DFT results

With MS2, we obtain for MnGa4 (Im-3m) (uniaxial strain ∥ [110]: -3%) a theoretical band gap of 0.0 eV. Experiment gives unstrained MnGa4 (Im-3m) a band gap of 0 eV (a metal, no gap). Calculations on 3R-WS2 (R3m) with GW (G0W0@PBE) yield a theoretical band gap of 1.3 eV. As measured, WS2 (R3m) has an optical gap of 2.07 eV (3R).